{"formula": "Ga2GeTe4", "sg": "C2/m", "xc": "MACE-MPA-0 (machine-learned potential)", "remark": "without LO-TO splitting", "highest phonon wavenumber at q = 0 (without LO–TO splitting) [cm-1]": 219}
{"formula": "AgAlSTe", "sg": "I212121", "xc": "TASK", "hole effective mass (harmonic mean over directions) [m_e]": 0.578}
{"formula": "BaSr2CaTa2O9", "sg": "P-3m1", "xc": "GGA-PBEsol", "theoretical bandgap energy [eV]": 3.3}
{"formula": "RbSrCO3F", "sg": "P-6m2", "xc": "GGA-PBEsol", "min. optical phonon freq. at Γ (imag. as negative) [cm-1]": 85.18, "mean clamped-ion dielectric constant": 2.446, "zero-frequency electronic refractive index (directional average)": 1.564, "birefringence n∥ − n⊥ relative to the optic axis": -0.117}
{"formula": "AgAl4Si", "sg": "P4/mmm", "xc": "GGA-PBEsol", "bulk modulus K [GPa]": 85}
{"formula": "ZnSiSb2", "sg": "I-42d", "xc": "GGA-PBEsol", "theoretical bandgap energy [eV]": 0.5}
{"formula": "Ru3NbN4", "sg": "Pm-3m", "xc": "r²SCAN", "remark": "doubtful", "V/N [A^3/atom]": 10}
{"formula": "In5B2PSb6", "sg": "R3m", "xc": "PET-OMat-S (machine-learned potential)", "bulk modulus K [GPa]": 46}
{"formula": "ordered BaAgAs0.5P0.5", "sg": "P-6m2", "xc": "r²SCAN", "V/N [A^3/atom]": 27}
{"formula": "MgY3O", "sg": "Pm-3m", "case": "on the lattice of MgSc3O", "xc": "GGA-PBEsol", "remark": "without LO-TO splitting", "highest phonon wavenumber at q = 0 (without LO–TO splitting) [cm-1]": 567}
{"formula": "Mn3BiI3", "sg": "Pm", "case": "at the lattice parameters of Zn3BiI3", "xc": "r²SCAN", "theoretical bandgap energy [eV]": 0.0}
{"formula": "Zr3TaSi4", "sg": "Pm", "xc": "GGA-PBEsol", "E_form [eV per atom]": -0.9}
{"formula": "PbSbNO2", "sg": "Ima2", "xc": "MACE-MPA-0+D3(BJ) (machine-learned potential)", "remark": "without LO-TO splitting", "highest phonon wavenumber at q = 0 (without LO–TO splitting) [cm-1]": 754}
{"formula": "Cr2Mn3Al", "sg": "P4/mmm", "case": "-1.5% isotropic strain within the (001) plane", "xc": "revTPSS", "V/N [A^3/atom]": 11}
{"formula": "LuZrPSe", "sg": "R3m", "case": "on the lattice of ScZrPSe", "xc": "r²SCAN", "average distance from each atom to its closest neighbor [Å]": 2.630, "⟨dNN⟩ (Lu site, 6-fold coordination) [Å]": 2.747}
{"formula": "AgMg5", "sg": "P-62m", "xc": "r²SCAN", "density of electronic states g(E) within roughly 0.4 eV on either side of the Fermi level [states/eV per atom]": 0.279, "Γ-point frequency of the computational cell's topmost phonon branch [cm-1]": 287.5}
{"formula": "Cd2MnI6", "sg": "P-31m", "xc": "r2SCAN+rVV10", "CBM effective mass [m_e]": 0.65}
{"formula": "ordered Mg2PtSn0.5Ge0.5", "sg": "P-6m2", "xc": "HSE12", "theoretical bandgap energy [eV]": 0.0}
{"formula": "Cd2Sn2As2BiSb", "sg": "C2", "case": "+2.4% uniaxial strain along [100], other dimensions held", "xc": "SevenNet-l3i5+D3(BJ) (machine-learned potential)", "remark": "without LO-TO splitting", "highest phonon wavenumber at q = 0 (without LO–TO splitting) [cm-1]": 191}
{"formula": "NiC2N2SeS", "sg": "Cm", "case": "uniaxially strained by +3% along [010]", "xc": "r²SCAN", "magnetic moment per atom [μB per atom]": 0.3}
{"formula": "Na2LaYSe4", "sg": "P2/m", "xc": "GGA-PBEsol", "E_form [eV per atom]": -1.7}
{"formula": "CsSnF3", "sg": "R3c", "xc": "GW (G0W0@PBEsol)", "theoretical bandgap energy [eV]": 6.1}
{"formula": "α-Ti", "sg": "P63/mmc", "xc": "DFT-LDA", "density of electronic states g(E) within roughly 0.2 eV on either side of the Fermi level [states/eV per atom]": 1.163, "average vF [10⁵ m/s]": 2.643, "ħω_p (directional average) [eV]": 4.070, "Drude plasma frequency for light polarized in the basal plane [eV]": 4.033, "intraband plasma frequency ωp (E ∥ c) [eV]": 4.144, "product of resistivity and electron mean free path, averaged over directions [10⁻¹⁶ Ω m²]": 10.93, "expt.": "plasma energy 2.52 eV (Drude fit by eye to infrared optical constants)"}
{"formula": "AuSi", "sg": "Immm", "xc": "AM05", "remark": "without LO-TO splitting", "highest phonon wavenumber at q = 0 (without LO–TO splitting) [cm-1]": 425}